Computed values

With hybrid DFT (HSE06), we obtain for Zn2Cd4Se5Te in P3m1 a calculated min. direct gap of 0.768 eV.
Calculations on Pb2CPNIBr in Pm with DFT (PBEsol) yield a calculated min. direct gap of 1.861 eV.
With DFT (LDA), we obtain for SeOH2 in Pca2_1 a calculated min. direct gap of 2.128 eV.
With hybrid DFT (HSE06), we obtain for Ca4GaTaO8 in Cmmm a calculated min. direct gap of 5.285 eV and a median energy of optical transitions of 9.870 eV.
With RS-DDH, we obtain for Cs6OSe2 in P-3m1 (at 0.5 GPa) a calculated min. direct gap of 3.498 eV.
Calculations on Ag4C4N4Te3S in Pm with DFT (LDA) yield a calculated min. direct gap of 1.423 eV.
Calculations on Se in C222_1 (+1% uniaxial strain along [100], other dimensions held) with evGW0@r²SCAN yield a calculated min. direct gap of 2.252 eV. In the lab, unstrained Se (P3221) shows a smallest direct gap of 1.95 eV (at an unstated temperature).
Calculations on C14H4O12 in P-1 with GW (G0W0 from r²SCAN) yield a calculated min. direct gap of 4.702 eV.
Calculations on Mo2TiS6 in Cm (+2% biaxial strain in the (100) plane, other dimensions held) with GFN1-xTB (tight binding) (remark: doubtful: the gap is so narrow that the bands may be crossed or inverted) yield a calculated min. direct gap of 0.146 eV.
With hybrid DFT (HSE06), we obtain for GaIn2PAs2 in Pm a calculated min. direct gap of 0.633 eV and a median energy of optical transitions of 4.488 eV.
With DFT (PBEsol), we obtain for M-type LuTaO4 in C2/c (+1% biaxial strain in the (100) plane) a calculated min. direct gap of 4.049 eV.
Calculations on Y2Bi2Te3S3 in Pm with sX-LDA yield a calculated min. direct gap of 0.958 eV.
With mBJ, we obtain for ZnN6 in C2 (-3% biaxial strain in the (001) plane) a calculated min. direct gap of 4.653 eV.
With PBEsol+D3, we obtain for AuS2Cl in C222_1 (+0.5% uniaxial strain along [100]) a calculated min. direct gap of 1.323 eV.
With DFT (LDA), we obtain for Mo2W2S5Te3 in P3m1 (-2.4% uniaxial strain along [11-20]) a calculated min. direct gap of 0.762 eV.
Calculations on LaRbS2 in R-3m with sX-LDA yield a calculated min. direct gap of 3.140 eV and a hole conductivity effective mass (directional harmonic mean) of 0.708 m_e.
With DSH, we obtain for Mg4CsSbAs2 in P4/mmm (+1% biaxial strain in the (100) plane) a calculated min. direct gap of 1.804 eV.
With SOGGA, we obtain for C8H6O4S2W in P-1 (at 2 GPa) a calculated min. direct gap of 1.699 eV.
Calculations on AlInCu2S2Se2 in P1 (at 3 GPa) with SCAN0 yield a calculated min. direct gap of 2.796 eV.
With hybrid DFT (HSE06), we obtain for LaBaNaBr6 in P3 a calculated min. direct gap of 5.194 eV.
Calculations on chalcopyrite AgGaSe2 in I-42d (at 4 GPa) with revPBE0 yield a calculated min. direct gap of 2.303 eV. When AgGaSe2 (I-42d) at ambient pressure is measured, the band gap is 1.8 eV (powder, optical band gap).
Calculations on scheelite SrWO4 in I41/a (-3.6% biaxial strain in the (110) plane, other dimensions held) with DFT (r2SCAN) yield a calculated min. direct gap of 4.777 eV.
With hybrid DFT (HSE06), we obtain for B5AlN4As2 in R3 (on the lattice of B5AlN4P2) a calculated min. direct gap of 3.003 eV and a median energy of optical transitions of 8.155 eV.
With TPSS, we obtain for BaSrTi2O6 in P4/mmm (+0.8% biaxial strain in the (001) plane) a calculated min. direct gap of 2.088 eV. In experiments on BaSrTi2O6 (alloy, Pm-3m), the smallest direct gap is 3.96 eV (film, optical transmittance).
With HSE06+D3(BJ), we obtain for PdSe2 in Fd-3m a calculated min. direct gap of 0.939 eV and a relative energy E_rel (reference: Pnnm structure) of 36.36 meV atom⁻¹.
Calculations on ordered Sn0.25Si0.75O2 in P2/m with DFT (r2SCAN) yield a calculated min. direct gap of 3.915 eV.
Calculations on Pb4Zn4Se7Te in P3m1 (on the lattice of Cd4Zn4Se7Te) with GW (G0W0 from r²SCAN) yield a calculated min. direct gap of 0.792 eV.
Calculations on Li3AsO4 in P-43n (-1.5% biaxial strain in the (001) plane) with hybrid DFT (HSE06) yield a calculated min. direct gap of 6.076 eV, a median energy of optical transitions of 12.62 eV, a ΔE vs. the undeformed cell of 2.535 meV atom⁻¹ and a mean in-plane stress σ∥ (positive = tensile) of -2.372 GPa.
Calculations on ScCsS2 in P6_3/mmc (on the lattice of CsTmS2) with hybrid DFT (HSE06) yield a calculated min. direct gap of 3.471 eV.
Calculations on C2H5SbO2 in P1 (at 4 GPa) with HSE06+D3(BJ) yield a calculated min. direct gap of 4.706 eV.
With r²SCAN+D3(BJ), we obtain for GaHgBr4 in P-1 (+4.5% biaxial strain in the (001) plane) a calculated min. direct gap of 2.817 eV.
With GW (G0W0 from HSE06), we obtain for ZnBeSeTe in Pmm2 a calculated min. direct gap of 2.782 eV.